Calculated properties

Calculations on rhombohedral O6 Ru1 Sc1 Sr2 [R$\bar{3}$, no. 148] with r²SCAN+rVV10 (remark: not the ground state) yield a largest local spin magnetic moment μ$_{spin}$ of 1.764 μ_B. When O6 Ru1 Sc1 Sr2 (P21/c) is measured, the ordered moment is 1.97 μB (for Ru, 3 K, neutron powder diffraction).
Calculations on the (11$\bar{2}$0) facet of A-Gd$_{2}$O$_{3}$ (5.6 Å film) with PBEsol+SOC yield a largest local spin magnetic moment μ$_{spin}$ of 6.730 μ_B and a highest atom-resolved orbital moment m$_{L}$ in absolute value of 0.026 μ_B.
With hybrid DFT (HSE06), we obtain for tetragonal K2 Nb1 O6 Ti1 [P4mm, no. 99] a largest local spin magnetic moment μ$_{spin}$ of 0.345 μ_B.
With LAK, we obtain for the (110) facet of orthorhombic Br2 Cl2 Cu1 Rb2 [Cmce, no. 64] (9.8 Å film) a largest local spin magnetic moment μ$_{spin}$ of 0.553 μ_B.
With r²SCAN+rVV10, we obtain for Va$_\text{Bi}^{0}$ in rhombohedral Bi1 Cs1 Na2 [R$\bar{3}$m, no. 166] (32-atom cell) a largest local spin magnetic moment μ$_{spin}$ of 0.021 μ_B.
With rev-vdW-DF2, we obtain for an ultrathin sheet of monoclinic I6 In1 Ru1 [C2, no. 5] (2 layers) a largest local spin magnetic moment μ$_{spin}$ of 0.647 μ_B.
Calculations on the (010) facet of double perovskite La2NiRuO6 (8.5 Å film) with DFT (r2SCAN) yield a largest local spin magnetic moment μ$_{spin}$ of 1.624 μ_B.
Calculations on rhombohedral Co1 O6 Pt1 Sr3 [R$\bar{3}$c, no. 167] with r²SCAN+rVV10 yield a largest local spin magnetic moment μ$_{spin}$ of 2.604 μ_B.
With r²SCAN+rVV10, we obtain for an ultrathin sheet of orthorhombic Mn1 Mo1 O6 Te1 [P2$_{1}$2$_{1}$2, no. 18] (1 layer) (remark: not the ground state) a largest local spin magnetic moment μ$_{spin}$ of 4.334 μ_B.
With HISS, we obtain for rhombohedral F6 Mo1 Sr1 [R$\bar{3}$, no. 148] a largest local spin magnetic moment μ$_{spin}$ of 1.306 μ_B.
With HSE06+D3(BJ), we obtain for orthorhombic Mo2 Nb1 Se6 Te2 V1 [Imm2, no. 44] a largest local spin magnetic moment μ$_{spin}$ of 1.636 μ_B.
With TASK, we obtain for Bi$_\text{Mg}$ in tetragonal MgF$_{2}$ (1 in 8) (remark: doubtful: differences from other cells or methods may come from unequal k-meshes, smearings or other settings) a largest local spin magnetic moment μ$_{spin}$ of 0.497 μ_B.
With DFT (r2SCAN), we obtain for monoclinic Ba1 Co1 O5 Ru1 [C2/c, no. 15] (remark: doubtful) a largest local spin magnetic moment μ$_{spin}$ of 2.663 μ_B.
Calculations on C$_\text{N}$ (site 3 of 3) in monoclinic B2 Ca1 H13 N3 [P2$_{1}$/c, no. 14] (1 in 12) with r²SCAN+D3(BJ) (remark: doubtful: two programs disagree under rVV10) yield a largest local spin magnetic moment μ$_{spin}$ of 0.211 μ_B.
Calculations on Cl$_\text{S}$ (site 1 of 2) in hexagonal S2 Zr1 [P6$_{3}$mc, no. 186] (1 in 16) with TASK yield a largest local spin magnetic moment μ$_{spin}$ of 0.194 μ_B.
With hybrid DFT (HSE06), we obtain for Si$_\text{O}$ (next to 4 Ca) in pyrochlore Ca$_{2}$Ta$_{2}$O$_{7}$ (1 in 28) (remark: doubtful: two programs disagree under PBEsol) a largest local spin magnetic moment μ$_{spin}$ of 0.858 μ_B.
With hybrid DFT (HSE06), we obtain for the (110) facet of monoclinic Cr1 F8 Sc2 [C2/m, no. 12] (10.2 Å film) a largest local spin magnetic moment μ$_{spin}$ of 3.313 μ_B.
With DFT-PBEsol, we obtain for a (001) slab of Cl1 Nd1 Te1 (about 8 Å thick) a largest local spin magnetic moment μ$_{spin}$ of 3.018 μ_B.
With BEEF-vdW, we obtain for cubic Au3 Sn4 U3 [I$\bar{4}$3d, no. 220] (remark: not the ground state) a largest local spin magnetic moment μ$_{spin}$ of 2.098 μ_B.
With DFT-PBEsol, we obtain for a (11$\bar{2}$0) slab of F6 Ir1 K1 (about 8 Å thick (on the ordered crystal's own axes)) a largest local spin magnetic moment μ$_{spin}$ of 0.980 μ_B.
Calculations on P$_\text{O}$ (site 2 of 2) in behoite (BeH$_{2}$O$_{2}$) (1 in 16) with AM05 (remark: doubtful: the result may have an error that comes from the set-up or the analysis) yield a largest local spin magnetic moment μ$_{spin}$ of 0.353 μ_B.
Calculations on PdCoNiRhO6 [R3] with hybrid DFT (HSE06) yield a largest local spin magnetic moment μ$_{spin}$ of 1.689 μ_B.
With PBEsol0, we obtain for tetragonal Fe1 K2 O4 Tl1 [I$\bar{4}$, no. 82] (remark: not the ground state) a largest local spin magnetic moment μ$_{spin}$ of 4.072 μ_B.
Calculations on orthorhombic F3 In1 Mn1 [Ama2, no. 40] with HSEsol (remark: not the ground state) yield a largest local spin magnetic moment μ$_{spin}$ of 4.312 μ_B.